Simulation summary

Sn3S4Se2, sheet, +3% biaxial strain in its plane by HSE06@PBE => E_vac − E_VBM 6.92 eV
Au3 Si1 Y2 in No. 25 by MACE-MPA-0 (machine-learned potential) => ΔHf -0.79 eV per atom
ruthenium tetroxide in No. 15 by r²SCAN+D3(BJ) => cell parameter a 9.143 Å, cell parameter along the b axis 4.307 Å, lattice constant c 8.270 Å, mass per unit volume 3.767 g/cm^3, average nearest-neighbor distance ⟨dNN⟩ 1.688 Å, β angle of the conventional unit cell 116.7 °; vs experiment: density = 3.29 g/cm³ (monoclinic, relative density)
TaW4MoN6 in P3m1 by TPSS => density of states N(E) averaged over approximately EF ± 0.4 eV 0.675 states/eV per atom
Co1 Ni1 in No. 51, at a pressure of 20 GPa by HSE06 => magnetic moment 1.33 μB/atom; vs experiment: Co1 Ni1 (alloy, Fm-3m) at ambient pressure: saturation moment per atom = 1.235 μB (magnetic induction)
Co1 Ni9 Pd2 in No. 123 by PBEsol+DMFT => long-time d-shell moment in the paramagnet (maximum over sites) 1.461 μ_B, maximum instantaneous local moment of a d shell 1.822 μ_B, quasi-particle mass in units of the bare band mass 2.708
Ag2 F8 Sb1 in No. 12 by OFR2 (remark: doubtful: it includes the strain energy of another functional's geometry) => ΔHf -1.71 eV per atom
Ag5 Co6 Ir1 in No. 65 by PBEsol => density of states N(E) averaged over approximately EF ± 0.4 eV 1.260 states/eV per atom, electron spin polarization in an energy window around EF -71.17 %, maximum site-projected spin moment 1.769 μ_B
Ge2 Ta1 V2 in No. 127, under uniaxial strain of +1% in the [100] direction by LAK => average volume per atom 15.3 Å³ per atom
C5H8N4O4 in No. 9 by r²SCAN+D3(BJ) => average volume per atom 9.0 Å³ per atom; vs experiment: volume = 9.56 Å³/atom (293 K, diffraction)
Cr1 P1 S3 in No. 12, constrained to the CrPSe3 lattice by HSE06 => computed E_gap 0.00 eV
Sc6TeSe4 in C2/m by r2SCAN => mean bond length between the Se site and its 6 nearest neighbours 2.716 Å
Al1 Mg2 Zn1 in No. 11, P21/m configuration, 100% heteroatomic pairs by r2SCAN => density of states N(E) averaged over approximately EF ± 0.4 eV 0.305 states/eV per atom, energy relative to the ordered Amm2 structure 1.698 meV atom⁻¹
As1 In3 S3 in No. 11 by r2SCAN => Debye temperature from elastic wave velocities 269.1 K
Cd1 Ga1 Ge1 In1 N4 in No. 82, under uniaxial strain of -2% in the [100] direction by HSE06 => computed min. direct gap 1.842 eV, hole effective mass (harmonic mean over directions) 0.401 m_e, total energy per atom referenced to zero strain 2.299 meV atom⁻¹, σ_uniaxial (tensile > 0) -2.645 GPa
Mo1 Ti3 in No. 63 by r2SCAN => ΔE (vs. Immm phase) 34.11 meV atom⁻¹